Computed values

Na₂MgSiSe₄ (I4̄2m, #121)
functional: HSE06 hybrid DFT
calculated smallest direct gap: 3.308 eV

wurtzite beryllium oxide, +2% biaxial strain in the (10-10) plane
functional: HSE06 hybrid DFT
calculated smallest direct gap: 9.156 eV
measured: unstrained BeO (P63mc): band gap 10.6 eV

ScGaN2 (P4/nmm)
functional: RS-DDH
calculated smallest direct gap: 1.349 eV

AuInS2 (I-42d)
functional: HSEsol+SOC
calculated smallest direct gap: 0.166 eV

Na4BrCl3 (Amm2)
functional: HSE06 hybrid DFT
calculated smallest direct gap: 5.576 eV

BaCdOSe (P6₃mc, #186), +1.5% biaxial strain in the (0001) plane, other dimensions held
functional: DD-PBE0
calculated smallest direct gap: 2.825 eV

BeAgAuGeS₄ (I4̄, #82)
functional: evGW0@PBEsol
calculated smallest direct gap: 1.402 eV

beryllium sulfide (P4₂/mnm, #136), +4.5% biaxial strain in the (001) plane, other dimensions held
functional: DFT-LDA
calculated smallest direct gap: 3.990 eV

rutile germanium dioxide (P4₂/mnm, #136), +1.5% shear strain between [001] and [100]
functional: r2SCAN meta-GGA
calculated smallest direct gap: 2.400 eV
measured: unstrained GeO2 (rutile, P42/mnm): band gap 4.68 eV

ordered AlP₀.₈Sb₀.₂ (I4̄m2, #119)
functional: AM05
calculated smallest direct gap: 0.878 eV

chlorotrifluoromethane (Cmc2₁, #36), at 4 GPa
functional: DD-r2SCANH
calculated smallest direct gap: 11.80 eV

MgAs₂ (I4₁22, #98), at 4 GPa
functional: AM05
calculated smallest direct gap: 1.022 eV

silicon diselenide (I4̄2d, #122), at 3 GPa
functional: vdW-DF-C09
calculated smallest direct gap: 2.283 eV

KCl2F (P4/mmm)
functional: GGA-PBEsol
calculated smallest direct gap: 2.261 eV

HfSn₂S₆ (P3̄m1, #164), on the lattice of HfSn2Se6
functional: DFT-LDA
calculated smallest direct gap: 1.329 eV

MgLu₂SiO₆ (R3̄, #148)
functional: LAK
calculated smallest direct gap: 6.160 eV

antimony trioxide (P2₁/c, #14), -2.4% biaxial strain in the (010) plane
functional: DD-RSH-CAM
calculated smallest direct gap: 4.069 eV
measured: Sb2O3 (Pccn): optical gap 3.32 eV (taking the transition as direct, at an unstated temperature, by diffuse reflectance, on a powder)

tantalum pentoxide (Pmmn, #59)
functional: GAM
calculated smallest direct gap: 3.450 eV
measured: Ta2O5 (Amm2): band gap 4.0 eV (powder, diffuse reflectance)

anatase-type tin dioxide (I4₁/amd, #141)
functional: HSE06 hybrid DFT
calculated smallest direct gap: 3.939 eV
energy relative to the Cc structure: -313.8 meV/atom
measured: SnO2 (P42/mnm): band gap 3.6 eV (bulk)

Zn₂Ga₂O₅ (R3m, #160), +3% biaxial strain in the (10-10) plane
functional: HSE06 hybrid DFT
calculated smallest direct gap: 2.725 eV
energy relative to the unstrained cell: 14.12 meV/atom
mean in-plane stress, positive in tension: 6.835 GPa

Cd₂ZnSeTe₂ (P3m1, #156)
functional: HSE06 hybrid DFT
calculated smallest direct gap: 1.314 eV

SrZn2F6 (C2/m), +2.4% biaxial strain in the (001) plane, other dimensions held
functional: HSE06 hybrid DFT
calculated smallest direct gap: 7.107 eV

magnesium zirconate (R32, #155)
functional: HSE06 hybrid DFT
calculated smallest direct gap: 5.162 eV

Sc4Ga3N7 (R-3m)
functional: DD-PBE0+SOC
calculated smallest direct gap: 1.606 eV

YNbN2 (P63/mmc), +1.5% biaxial strain in the (0001) plane
functional: optB86b-vdW
remark: doubtful: the gap is so narrow that the bands may be crossed or inverted
calculated smallest direct gap: 0.324 eV

aluminum vanadate (F4̄3m, #216)
functional: r2SCANh
calculated smallest direct gap: 4.864 eV

InGa₆P₇ (R3m, #160), at 2 GPa
functional: HSE06 hybrid DFT
calculated smallest direct gap: 2.073 eV

Hg₃Zn₃Se₄Te₂ (Cm, #8), at 2 GPa
functional: r2SCAN+D3(BJ)
calculated smallest direct gap: 0.413 eV

CsAsS2 (R-3m)
functional: HSE06 hybrid DFT
calculated smallest direct gap: 2.241 eV

BeHg₃S₂Se₂ (Fmm2, #42), +1% biaxial strain in the (001) plane
functional: r2SCAN+D3(BJ)
calculated smallest direct gap: 0.616 eV

HfZrTiS₆ (Cm, #8), +1.2% uniaxial strain along [010]
functional: r2SCAN+D3(BJ)
calculated smallest direct gap: 0.747 eV

ordered Mg₀.₇₅Hg₀.₂₅Se (R3̄m, #166)
functional: HSE06 hybrid DFT
calculated smallest direct gap: 1.337 eV